{"formula": "GeHfO₈TiZr", "sg": "I-4, no. 82", "xc": "rSCAN", "calculated bandgap [eV]": 3.5}
{"formula": "Zr2Ag", "sg": "I4/mmm", "xc": "r²SCAN", "average volume per atom [Å³ per atom]": 21, "experimental value": "volume 21.08 Å³/atom (diffraction)"}
{"formula": "CoNi2Cu3", "sg": "Pmmm", "case": "-2% uniaxial strain along [010]", "xc": "LDA (VWN)", "density of electronic states g(E) within roughly 0.2 eV on either side of the Fermi level [states/eV per atom]": 0.850, "degree of spin polarisation around EF [%]": -56.34, "maximum spin magnetic moment on a single atom [μ_B]": 1.708}
{"formula": "MgPb₂S₂Se", "sg": "P3m1, no. 156", "case": "same cell size and shape as MgCd₂S₂Se", "xc": "revTPSS", "calculated min. direct gap [eV]": 0.473}
{"formula": "ordered Ga₀.₅In₀.₅N", "sg": "R-3m, no. 166", "xc": "PBEsol+D3(BJ)", "calculated bandgap [eV]": 0.5, "experimental value": "Ga0.5In0.5N (alloy, wurtzite, P63mc): band gap 1.75 eV (film, 295 K, optical absorption)"}
{"formula": "fcc Fe", "sg": "Fm-3m", "xc": "SevenNet-0 (machine-learned potential)", "remark": "not the ground state", "average volume per atom [Å³ per atom]": 11, "experimental value": "volume 11.58 Å³/atom (diffraction)"}
{"formula": "Cd₃HgS₂Se₂", "sg": "P3m1, no. 156", "case": "+1% (0001) biaxial strain", "xc": "Stillinger-Weber (force field)", "E(ε) − E(0) [meV/atom]": 1.939, "average in-plane stress (tensile positive) [GPa]": 1.168}
{"formula": "AlIn₂NSb₂", "sg": "C2/m, no. 12", "xc": "PET-MAD-S 1.6 (machine-learned potential)", "bulk modulus B0 [GPa]": 41}
{"formula": "BaB2ZrO6", "sg": "R-3", "case": "+2% biaxial strain in the (0001) plane, other dimensions held", "xc": "PBEsol", "E(ε) − E(0) [meV/atom]": 9.099, "average in-plane stress (tensile positive) [GPa]": 5.746}
{"formula": "BCr₂LaO₆", "sg": "R32, no. 155", "xc": "PBE+U", "remark": "not the ground state", "directional harmonic mean hole mass ⟨1/mh*⟩⁻¹ [mₑ]": 1.949, "maximum spin magnetic moment on a single atom [μ_B]": 2.800}
{"formula": "lead iron tin oxide (PbFe₂SnO₆)", "sg": "P4/mmm, no. 123", "xc": "SevenNet-0 (machine-learned potential)", "bulk modulus B0 [GPa]": 128}
{"formula": "lead mercury sulfide (PbHgS₂)", "sg": "P3m1, no. 156", "xc": "PBEsol", "density [g/cm³]": 8.578, "mean distance to the closest neighbouring atom [angstrom]": 2.811, "length of lattice vector a [angstrom]": 4.037, "unit cell dimension c [angstrom]": 19.42, "mean distance d_avg of the 6 nearest atoms from the Hg site [angstrom]": 2.766}
{"formula": "Mg2ZnO3", "sg": "C2/m", "case": "-1.5% biaxial strain in the (001) plane", "xc": "MACE-MPA-0 (machine-learned potential)", "E(ε) − E(0) [meV/atom]": 4.687, "average in-plane stress (tensile positive) [GPa]": -5.185}
{"formula": "tantalum titanium molybdenum sulfide (Ta₂TiMoS₈)", "sg": "Pmm2, no. 25", "case": "-0.5% (010) biaxial strain", "xc": "r2SCAN+D3(BJ)", "maximum first-shell Ta–neighbour separation r_max [angstrom]": 2.471, "out-of-plane strain normal to (010) [%]": 0.105}
{"formula": "AlInN₄ScY", "sg": "Cm, no. 8", "xc": "LDA", "directional harmonic mean hole mass ⟨1/mh*⟩⁻¹ [mₑ]": 0.641}
{"formula": "strontium ruthenium niobium oxide (Sr₂RuNbO₆)", "sg": "P4/mmm, no. 123", "case": "-1% [110] uniaxial strain", "xc": "PW91", "total magnetic moment per atom [Bohr magnetons per atom]": 0.1}